DFT results

With PET-MAD-S 1.6 (machine-learned potential), we obtain for orthorhombic Mo4 Nb1 Ta1 (space group Cmmm) (remark: without LO-TO splitting) a highest optical phonon frequency at Γ of 249 cm-1.
Calculations on cubic Al1 Ir1 Os1 Ti1 (space group F-43m) with MGGAC yield an average electron effective mass of 0.44 mₑ.
With r2SCAN+SOC, we obtain for hexagonal Cd3 Pt2 Sr1 (space group P6/mmm) a formation energy from the elements of -0.49 eV per atom.
With GGA-PBEsol, we obtain for Ga3AlAs3Sb (space group R3m) (+3.6% shear strain between [0001] and [1-100]) a lowest zone-centre optic mode frequency (negative when imaginary) of 39.66 cm-1.
Calculations on tetragonal Au1 Sb1 Sr2 (space group P4/mmm) with RPA@r2SCAN yield a formation energy from the elements of -0.93 eV per atom.
With LDA, we obtain for tetragonal Cr1 V5 (space group P4/mmm) (at the lattice parameters of Ta5Cr) (remark: doubtful) a computed electronic band gap of 0.00 eV.
Calculations on rhombohedral Al4 Cu1 O8 Sc1 (space group R3m) with r2SCAN+D3(BJ) yield a formation energy from the elements of -2.99 eV per atom.
Calculations on orthorhombic Si5 Sn1 (space group Imm2) (uniaxial strain ε = -1.5% along [001]) with B3PW91 yield a computed minimum direct energy gap of 1.587 eV.
With r2SCAN+rVV10, we obtain for orthorhombic Mg3 Se1 Te3 Zn1 (space group Pmm2) an average electron effective mass of 0.21 mₑ.
Calculations on tetragonal Ag5 Ti1 (space group P4/mmm) (at the lattice parameters of ZrAg5) with vdW-DF2 yield a magnetic moment per atom of 0.20 Bohr magnetons per atom.
With SOGGA, we obtain for tetragonal Au2 Ba1 In2 (space group I4/mmm) a formation energy from the elements of -0.53 eV per atom.
In experiments on TiO2 (I41/amd), the volume is 11.17 Å³/atom (diffraction). Calculations on anatase TiO2 (space group I41/amd) with SCAN+rVV10 yield a V/N of 11.4 Å³/atom.
With rMS-RPBEl, we obtain for hexagonal Nb2 Se3 Te1 (space group P-6m2) a DOS near E_F (about ±0.4 eV) of 0.783 states/eV per atom.
Calculations on trigonal Hf2 N3 Y1 (space group P-3m1) with r2SCAN+SOC yield a V/N of 12.4 Å³/atom.
Calculations on tetragonal Cu1 Ga1 I4 (space group I-4) (at the lattice parameters of CuAlI4) with HSE yield a computed minimum direct energy gap of 2.938 eV.
Calculations on monoclinic Cd4 Mg2 S1 Se1 Te4 (space group C2) with MS1 yield an average electron effective mass of 0.11 mₑ.
Calculations on pyrite-type platinum pernitride with GGA-PBEsol yield a V/N of 9.2 Å³/atom.
As measured, NaCl (Fm-3m) has a shear modulus of 14.9 GPa (halite, isotropic polycrystalline average), a Young's modulus of 40 GPa (polycrystal, hot forged), a C11 of 48.7 GPa (single crystal, 298 K, adiabatic), a C12 of 12.4 GPa (single crystal, 298 K, adiabatic) and a C44 of 12.7 GPa (295 K). With LDA, we obtain for rocksalt table salt an isotropic shear modulus μ (Hill approximation) of 17.82 GPa, a Young's modulus (Voigt–Reuss–Hill average) of 45.15 GPa, a stiffness matrix element C11 of 70.75 GPa, a stiffness matrix element C12 of 13.02 GPa and a stiffness matrix element C44 of 12.77 GPa.
Calculations on rhombohedral Cd4 Hg1 Se2 Te3 (space group R3m) with HSE yield a computed electronic band gap of 0.72 eV.
Calculations on trigonal Mn1 Ni1 O6 Pd1 (space group P312) with SCAN+rVV10 yield a V/N of 10.4 Å³/atom.
Calculations on orthorhombic Cd1 O4 Sn3 (space group Amm2) with LDA (remark: doubtful: it includes the strain energy of another functional's geometry) yield a formation energy from the elements of -1.39 eV per atom.
Calculations on BaCa3Zn4Ge4 (space group C2/m) (-0.8% uniaxial strain along [001]) with r²SCAN (remark: without LO-TO splitting) yield a highest optical phonon frequency at Γ of 240 cm-1.
With LDA, we obtain for hexagonal Ge2 Mo3 Si1 Ti3 (space group P-62m) a V/N of 14.8 Å³/atom.
With HSE, we obtain for rhombohedral N3 Ta2 V1 (space group R32) a lowest zone-centre optic mode frequency (negative when imaginary) of 236.0 cm-1.